{"compound": "cubic perovskite BaRuO3", "space_group": "Pm-3m, #221", "system": "at 2 GPa", "observed": "BaRuO3 (R-3m) at ambient pressure: volume = 13.78 Å³/atom (diffraction)", "method": "r2SCAN", "remark": "doubtful", "V/N [Å³/atom]": 12.9}
{"compound": "ScLuBiAlO6", "space_group": "R3", "method": "r2SCAN", "V/N [Å³/atom]": 12.1}
{"compound": "cubic Na3Bi", "method": "optB88-vdW", "V/N [Å³/atom]": 27.5}
{"compound": "Fe7Co", "space_group": "Im-3m, #229", "system": "-2% biaxial strain in the (001) plane", "method": "r2SCAN", "V/N [Å³/atom]": 11.4}
{"compound": "ordered Sn0.3Ge0.3Si0.4", "space_group": "Imm2, #44", "system": "-0.75% uniaxial strain along [010]", "method": "GFN1-xTB (tight binding)", "V/N [Å³/atom]": 25.5}
{"compound": "TaNi3", "space_group": "Pmmn, #59", "observed": "volume = 12.22 Å³/atom (diffraction)", "method": "PBEsol", "V/N [Å³/atom]": 11.9}
{"compound": "Sr2RuTiO6", "space_group": "P4/mmm, #123", "system": "+1.6% biaxial strain in the (001) plane", "method": "PBE", "V/N [Å³/atom]": 12.6}
{"compound": "NiCu", "space_group": "Pmmn, #59", "method": "MACE-MPA-0 (machine-learned potential)", "V/N [Å³/atom]": 11.3}